Computed values

As measured, unstrained BaTiO3 (Pm-3m) has a band gap of 3.41 eV (thermal gap from high-temperature equilibrium conductivity (above 600 C), conductivity minimum vs PO2). When cubic BaTiO3 (space group #221) (fixed PbTiO3 cell) is calculated with LDA, the calculated electronic band gap is 1.9 eV. As measured, SiO2 (P3221) at ambient pressure has a highest zone-centre phonon of 1157 cm⁻¹ (1.5 K, infrared reflectivity fit). We ran GGA-PBEsol on α-quartz SiO2 (space group #154) (3 GPa) (remark: without LO-TO splitting) and found that its top zone-centre optical mode is 1128 cm^-1. When trigonal MoSiC2 (space group #156) (+2% (10-10) biaxial strain) is calculated with PET-MAD-S 1.6 (machine-learned potential), the mean atomic volume is 12 Å³/atom. We ran GGA-PBEsol on tetragonal SnSi2CGe2 (space group #119) (+1.6% (001) biaxial strain) and found that its out-of-plane strain ε⊥ for the (001) orientation is -1.794 %. When BaBrI (space group F-43m) (at 4 GPa) is calculated with PET-OMAD-S+D3(BJ) (machine-learned potential), the lowest zone-center optical phonon frequency (negative if imaginary) is 108.5 cm^-1. We ran GGA-PBEsol on Cu2InAlO4 (space group P-3m1) (+3% biaxial strain in the (10-10) plane) and found that its calculated direct gap Eg,dir is 1.071 eV. We ran GGA-PBEsol on rhombohedral HfNbCN (space group #160) (under uniaxial strain of -1.5% in the [0001] direction) and found that its D(E) averaged from about 0.2 eV below to about 0.2 eV above EF is 0.325 states/eV per atom, its ⟨vF⟩ is 6.866 10⁵ m/s, its strain energy is 3.039 meV atom⁻¹ and its σ (uniaxial, tension positive) is -5.769 GPa. When NiPdRh4S8 (space group F-43m) is calculated with r²SCAN, the D(E) averaged from about 0.4 eV below to about 0.4 eV above EF is 0.608 states/eV per atom. We ran CHGNet 0.3.0+D3(BJ) (machine-learned potential) on rhombohedral LiInPCl (space group #160) (8 GPa) and found that its lowest zone-center optical phonon frequency (negative if imaginary) is 79.81 cm^-1. When orthorhombic Sc3AlN4 (space group #65) (under uniaxial strain of -1% in the [001] direction) is calculated with GGA-PBEsol, the lowest zone-center optical phonon frequency (negative if imaginary) is 175.8 cm^-1. We ran GGA-PBE on tetragonal Li2PdI6 (space group #139) (0.5 GPa) and found that its mean atomic volume is 35 Å³/atom. When a sheet of Ga2Sb2S3Te3 is calculated with GGA-PBE (remark: doubtful), the EA is 4.4 eV.